* SnSi6C7 in R3m: DFT-PBEsol atomic volume 11.1 A^3/atom
* ZnSnO2 in R-3m: DFT (r2SCAN) ρ 7.189 g/cm³, average nearest-neighbor distance ⟨dNN⟩ 2.283 angstrom, lattice parameter a 3.178 angstrom, unit cell dimension c 34.23 angstrom, mean bond length between the Sn site and its 6 nearest neighbours 2.496 angstrom
* AlScTa2O8 in P2, at 12 GPa: DFT-PBEsol lattice parameter a 4.599 angstrom, lattice parameter b 5.456 angstrom, unit cell dimension c 4.902 angstrom, ρ 7.585 g/cm³, average nearest-neighbor distance ⟨dNN⟩ 1.900 angstrom, shortest Al–X distance (X in the first shell) 1.872 angstrom
* AlB3N4 in Imm2, under 1 GPa pressure: GFN1-xTB (tight binding) CBM effective mass 1.01 m_e
* Al9Ru2 in P2_1/c: DFT-PBE mean bond length between the Ru site and its 9 nearest neighbours 2.543 angstrom
* beta-GaS in P6_3/mmc: PBE+D4 atomic volume 21.2 A^3/atom [measured: volume = 21.57 Å³/atom (diffraction)]
* Sn3Sb in Pm, in the Bi3Sb lattice: DFT-PBE (remark: doubtful) average band velocity magnitude at EF 7.320 10⁵ m/s
* In2PAs in Pmn21: SCAN atomic volume 26.8 A^3/atom
* AlCr2VO6 in R3, -1% (0001) biaxial strain: DFT-PBE (remark: not the ground state) lattice parameter a 4.934 angstrom, unit cell dimension c 13.68 angstrom, ρ 4.798 g/cm³, average nearest-neighbor distance ⟨dNN⟩ 1.931 angstrom, shortest Cr–X distance (X in the first shell) 1.961 angstrom, longest Cr–neighbour distance in the first coordination sphere 2.041 angstrom
* Ti6ZrN7 in C2/m, +1.5% (001) biaxial strain: DFT-PBE density of states within about 0.4 eV of the Fermi energy 0.420 states/eV per atom
* PbSO3 in P2_1/m, +2.25% (010) biaxial strain: DFT-PBE calculated E_gap 3.26 eV
* K4ZnP2 in R-3m, +4.5% shear strain between [0001] and [1-100]: DFT-PBE elastic strain energy 1.157 meV/atom, shearing stress (τ) 0.240 GPa